First-principles data

| Crystal | Symmetry | System | Functional | Remark | Result | experimental value |
|---|---|---|---|---|---|---|
| rhombohedral Hf₂NbN₂ | R3m, no. 160 | - | TPSS | doubtful: it includes the strain energy of another functional's geometry | heat of formation -1.15 eV atom⁻¹ | - |
| tetragonal disodium tellurate (Na₂TeO₄) | I4/mmm, no. 139 | - | PBEsol | - | heat of formation -1.41 eV atom⁻¹ | Na2TeO4 (phase not stated): formation enthalpy = -1270.7 kJ/mol (298 K) |
| Mg3Y3AuSi2 | P-62m | - | HSE06 | - | electronic DOS in a window of about ±0.2 eV centered on the Fermi energy 0.196 states/eV per atom | - |
| orthorhombic MoAgCu₂ | Pmm2, no. 25 | - | mBEEF | - | heat of formation 0.45 eV atom⁻¹ | - |
| Zn4GaSn | Pmmm | - | WC | - | electronic DOS in a window of about ±0.2 eV centered on the Fermi energy 0.330 states/eV per atom | - |
| monoclinic Be₅NbO₆ | C2/m, no. 12 | - | SevenNet-l3i5 (machine-learned potential) | - | volume per atom 8.1 Å3/atom | - |
| GaAl4N2P3 | I-4m2 | - | LDA | - | volume per atom 15.4 Å3/atom | - |
| monoclinic Rb₂CaThO₄ | P2/m, no. 10 | +3.6% biaxial strain in the (010) plane, other dimensions held | HISS | - | theoretical E_gap 4.90 eV | - |
| rhombohedral ordered Cd₀.₆Hg₀.₄Se | R3m, no. 160 | - | Stillinger-Weber (force field) | - | frequency of the lowest Γ-point optical mode (negative values denote imaginary frequencies) 31.48 cm⁻¹ | - |
| Ti2Mo2N3 | I4/mmm | - | PBEsol | - | c33 672.3 GPa; c44 130.6 GPa; Poisson's ratio from the Hill-averaged bulk and shear moduli 0.253; aggregate compressional wave velocity VP 8.573 km/s; aggregate shear-wave velocity VS 4.928 km/s; Debye temperature derived from elastic moduli 744.6 K | - |
| Rb2TlI3 | Immm | +1.5% biaxial strain in the (001) plane, other dimensions held | r2SCAN | without LO-TO splitting | highest optical phonon frequency at Γ 78 cm⁻¹ | - |
| Ag2CdSiS4 | Pmn21 | +2.4% biaxial strain in the (010) plane | r2SCAN | - | volume per atom 22.7 Å3/atom | - |
| MgPbF6 | Fm-3m | - | PBEsol | - | Poisson's ratio from the Hill-averaged bulk and shear moduli 0.300; aggregate compressional wave velocity VP 5.103 km/s; aggregate shear-wave velocity VS 2.727 km/s; Debye temperature derived from elastic moduli 355.0 K | - |
| Pd5Sn7 | I4mm | -1.5% uniaxial strain along [100] | HSE06 | - | electronic DOS in a window of about ±0.4 eV centered on the Fermi energy 0.295 states/eV per atom; elastic strain energy 1.439 meV atom⁻¹; uniaxial stress (+ tensile, − compressive) -1.489 GPa | - |
| orthorhombic CsHO | Cmc2₁, no. 36 | - | HSE06 | - | theoretical E_gap 5.42 eV | - |
| cubic magnesium sulphide (MgS) | F4̄3m, no. 216 | - | LDA | - | volume per atom 22.4 Å3/atom | MgS (Fm-3m): volume = 17.61 Å³/atom (diffraction) |
| thortveitite (scandium disilicate) | - | -3% biaxial strain in the (100) plane | r²SCAN+D3(BJ)-ATM | - | static εr 9.6 | - |
| tetragonal potassium tetrachloropalladate (K₂PdCl₄) | P4/mmm, no. 123 | - | HSEsol | - | theoretical Eg^dir 3.098 eV | optical gap = 1.83 eV (single crystal, 8 K, optical absorption) |
| trigonal Al₂BP₂As | P3m1, no. 156 | - | PBEsol | - | electron effective mass 0.34 m_0 | - |
| cubic boron arsenide | - | +1% uniaxial strain along [001] | r2SCAN | - | frequency of the lowest Γ-point optical mode (negative values denote imaginary frequencies) 694.1 cm⁻¹; average κL at 300 K 1366 W/mK; lattice thermal conductivity perpendicular to the c axis at 300 K 1365 W/mK; lattice thermal conductivity in the c direction at 300 K 1368 W/mK; average κL at 300 K (isotopically pure) 1600 W/mK | unstrained BAs (cubic, F-43m): thermal conductivity = 1300 W/(m K); unstrained BAs (zincblende, F-43m): thermal conductivity = 1300 W/(m K) (single crystal, 298 K, nearly defect-free), thermal conductivity = 11.4 W/(cm K), or 1140 W/(m K) |
| tetragonal MgLa₂Al₇ | P4̄m2, no. 115 | - | PET-OMat-S (machine-learned potential) | - | c44 36.30 GPa; Poisson's ratio from the Hill-averaged bulk and shear moduli 0.278; aggregate compressional wave velocity VP 5.391 km/s; aggregate shear-wave velocity VS 2.991 km/s; Debye temperature derived from elastic moduli 354.5 K | - |
| BeZn3S4 | I-42m | - | PBEsol | without LO-TO splitting | highest optical phonon frequency at Γ 531 cm⁻¹ | - |
| orthorhombic ordered PtSe₀.₅S₀.₅ | Fmmm, no. 69 | -2.25% uniaxial strain along [100] | HSE06 | - | volume per atom 19.8 Å3/atom | - |
| tetragonal Nb₂Pt | I4/mcm, no. 140 | +0.8% biaxial strain in the (001) plane | PET-MAD-S 1.6 (machine-learned potential) | without LO-TO splitting | highest optical phonon frequency at Γ 264 cm⁻¹ | - |
| monoclinic ordered Sn₀.₂₅Ge₀.₇₅Se₀.₅Te₀.₅ | Cm, no. 8 | - | HSE06 | - | heat of formation -0.16 eV atom⁻¹ | - |
| cubic Co₃PdC | Pm3̄m, no. 221 | - | MACE-MPA-0 (machine-learned potential) | - | volume per atom 10.6 Å3/atom | - |
| tetragonal Mg₂PtPd | P4/mmm, no. 123 | - | PBEsol | - | a 2.988 Å; length of lattice vector c 6.897 Å; calculated density 9.439 g/cm^3; average nearest-neighbor distance ⟨dNN⟩ 2.726 Å | - |
| trigonal Sc₂HfAu₂ | P3̄m1, no. 164 | - | SCAN | - | volume per atom 21.5 Å3/atom | - |
| tetragonal FeCo₂NiN | P4/mmm, no. 123 | - | HSE06 | - | electronic DOS in a window of about ±0.2 eV centered on the Fermi energy 0.153 states/eV per atom; spin polarisation near the Fermi level -53.92 %; Voigt–Reuss–Hill shear modulus 80.26 GPa; VRH-averaged elastic modulus E 209.9 GPa; c11 356.9 GPa; c12 131.5 GPa | - |
| PtAgCuAl | P42/mmc | - | SevenNet-0 (machine-learned potential) | without LO-TO splitting | highest optical phonon frequency at Γ 296 cm⁻¹ | - |
| tetragonal Ba₂InO₃Br | P4/nmm, no. 129 | -1% biaxial strain in the (001) plane | r²SCAN+D3(BJ) | - | volume per atom 19.7 Å3/atom | - |
| L12 Pt3Pb | Pm-3m | - | WC | - | heat of formation -0.11 eV atom⁻¹ | - |